Calculated properties

Compound  Symmetry  System  Theory  Atomic volume [Å^3/atom]  observed
EuFeC2  #38  -  r2SCAN  13.5  -
Eu3Pt3SiP2  #187  -  r2SCAN  21.1  -
Ba3Mn4Ni2P6  Fmmm  -  r2SCAN  19.9  -
RbCdBi  #194  -  r2SCAN  40.0  -
Sr2ScTaO6  #14  -  r2SCAN  13.1  -
V4Sb2H  #139  -  PBEsol  14.3  -
Hf3Fe4Si4  #71  -  PBE  14.2  -
Cu2CdSe6  #1  non-spin-polarized  r2SCAN  21.1  -
KSnAs  R3m  -  HSEsol  30.8  KSnAs (P63mc): volume = 31.21 Å³/atom (diffraction)
demicheleite-(I) (BiSI)  #62  -  r²SCAN+rVV10  30.9  volume = 29.62 Å³/atom (diffraction)
NaTi2VO6  C2/m  -  r²SCAN+U  11.4  -
HfV2  R-3m  -  PBE  16.3  HfV2 (Fd-3m): volume = 16.54 Å³/atom (diffraction)